Simulation summary

dititanium oxide in P4₂/mnm, no. 136
functional: DFT (PBEsol)
product of resistivity and electron mean free path along the c direction: 10.63 10⁻¹⁶ Ω m²

Bi₃Ga₃Se₅Te in Cm, no. 8
functional: r2SCAN meta-GGA
mean atomic volume: 27.3 Å3/atom

ZrRuI₆ (zirconium ruthenium iodide) in P31m, no. 157
functional: DFT-LDA
computed lowest direct band-gap energy E_dir: 0.922 eV

WPt3Zn2 in P4/mmm
functional: r2SCAN meta-GGA
crystallographic density Dx: 17.09 g/cm3
average distance from each atom to its closest neighbor: 2.705 angstrom
unit-cell edge length a: 2.789 angstrom
length of lattice vector c: 11.24 angstrom
W-site bond length averaged over the 12 nearest neighbours: 2.769 angstrom

SnGe (tin germanide) in P-3m1, no. 164, (0001) biaxial strain, ε = +1.6%
functional: SevenNet-0 (machine-learned potential)
mean atomic volume: 30.6 Å3/atom

CsAcF4 in P4/mmm, +3% uniaxial strain along [001], other dimensions held
functional: rSCAN
total energy per atom referenced to zero strain: 3.524 meV atom⁻¹
uniaxial stress (tension positive): 2.213 GPa

BeHg₂SeTe₂ in Imm2, no. 44, under 3 GPa
functional: r2SCAN meta-GGA
computed energy band gap: 0.29 eV

PdNi₂Ge₄ (palladium nickel germanide) in R-3m, no. 166, (0001) biaxial strain, ε = +3%
functional: PET-OMat-S (machine-learned potential)
remark: without LO-TO splitting
maximum zone-center phonon frequency (no LO-TO splitting): 248 cm⁻¹

Co-Ti-Fe compound Co₄Ti₃Fe in Im-3m, no. 229
functional: SevenNet-l3i5 (machine-learned potential)
GH: 32.70 GPa
VRH Young's modulus: 92.17 GPa
stiffness matrix element C11: 192.4 GPa
stiffness matrix element C12: 157.6 GPa
stiffness matrix element C44: 49.83 GPa
Hill-averaged Poisson ratio: 0.409

Ba-Zn-In compound Ba₄ZnIn in P4/mmm, no. 123
functional: DFT (PBEsol)
remark: doubtful
electronic DOS in a window of about ±0.2 eV centered on the Fermi energy: 0.773 states/eV per atom

SrNiF6 in R-3m
functional: r2SCAN meta-GGA
unit-cell edge length a: 7.105 angstrom
length of lattice vector c: 6.626 angstrom
crystallographic density Dx: 4.476 g/cm3
average distance from each atom to its closest neighbor: 1.884 angstrom
lab value: a = 7.074, c = 6.656 Å (diffraction)

Fe-Al compound Fe₄Al₃ in I4/mmm, no. 139, uniaxial strain ∥ [001]: +1.5%
functional: r2SCAN meta-GGA
remark: without LO-TO splitting
maximum zone-center phonon frequency (no LO-TO splitting): 358 cm⁻¹

GeSi₄Sn₃ in P2, no. 3
functional: DFT (PBEsol)
lowest zone-centre optic mode frequency (negative when imaginary): 47.52 cm⁻¹

NaLiH2S2 in C2
functional: DFT-LDA
mean atomic volume: 16.5 Å3/atom

NaLuO2 in P63/mmc, at 2 GPa
functional: r2SCAN meta-GGA
lowest zone-centre optic mode frequency (negative when imaginary): 36.74 cm⁻¹
average electronic part of the relative permittivity: 3.431
long-wavelength index of refraction (isotropic average): 1.852
linear birefringence (e-ray index minus o-ray index): -0.231

Cs2AgBiBr6 in Fm-3m, at 4 GPa
functional: DFT (PBEsol)
lowest zone-centre optic mode frequency (negative when imaginary): -30.35 cm⁻¹

silver aluminum diselenide in P-4m2, no. 115, (001) biaxial strain, ε = +1.2%
functional: MACE-MPA-0+D3(BJ) (machine-learned potential)
total energy per atom referenced to zero strain: 1.187 meV atom⁻¹
mean biaxial stress (tension positive): 0.649 GPa

HfO₈Si₂Sn in C2/m, no. 12
functional: DFT (PBEsol)
effective mass of electrons: 0.40 m_e

Mg-Cd-Zn-Sn compound Mg₃Cd₃Zn₄Sn₂ in I4/mmm, no. 139
functional: DFT (PBEsol)
electronic DOS in a window of about ±0.4 eV centered on the Fermi energy: 0.338 states/eV per atom
highest Γ-point phonon frequency of the simulation cell: 219.3 cm⁻¹

CSi₇ in Amm2, no. 38
functional: Tersoff (force field)
mean atomic volume: 17.2 Å3/atom

La₃BiAs₂ (lanthanum bismuth arsenide) in Immm, no. 71
functional: vdW-DF-cx
computed energy band gap: 0.00 eV

In-Ga-Zn compound InGa₂Zn in P4/mmm, no. 123
functional: DFT (PBEsol)
mean atomic volume: 19.4 Å3/atom

PbGe₇ (lead germanide) in I-42m, no. 121
functional: DFT (PBEsol)
stiffness matrix element C33: 94.23 GPa
stiffness matrix element C44: 46.26 GPa
Hill-averaged Poisson ratio: 0.238
aggregate compressional wave velocity VP: 4.247 km/s
polycrystalline transverse sound velocity: 2.489 km/s
elastic-constant Debye temperature TD: 281.8 K

Nb₂TaVC₂ (niobium tantalum vanadium carbide) in Cm, no. 8
functional: AM05
electronic DOS in a window of about ±0.2 eV centered on the Fermi energy: 0.370 states/eV per atom

LiBeAs (lithium beryllium arsenide) in P6₃/mmc, no. 194
functional: r2SCAN meta-GGA
mh* (harmonic average over directions): 0.373 m_e

Rb6OPo2 in P-3m1
functional: DFT (PBEsol)
remark: doubtful
total (electronic + ionic) dielectric constant: 10.0

Ca-La-Au compound CaLa₂Au in R-3m, no. 166
functional: HSE06 hybrid DFT
remark: without LO-TO splitting
maximum zone-center phonon frequency (no LO-TO splitting): 118 cm⁻¹

Ti₃CoPt₂Ge₃ (titanium cobalt platinum germanide) in R32, no. 155
functional: r2SCAN meta-GGA
E_form: -0.69 eV atom⁻¹

TiMoNiAl in F-43m
functional: PET-OMat-S (machine-learned potential)
E_form: -0.22 eV atom⁻¹

GeN₂Sr in I-42d, no. 122
functional: r²SCAN+D3(BJ)
total (electronic + ionic) dielectric constant: 14.0

Ca₄F₄SSe in C2/m, no. 12
functional: DFT-LDA
remark: doubtful: it includes the strain energy of another functional's geometry
mixing energy relative to Ca₂SF₂ and Ca₂SeF₂ in the P-3m1 structure: 4.127 meV atom⁻¹

TiMoC (titanium molybdenum carbide) in R-3m, no. 166, in the TiNbC lattice
functional: HISS
computed energy band gap: 0.00 eV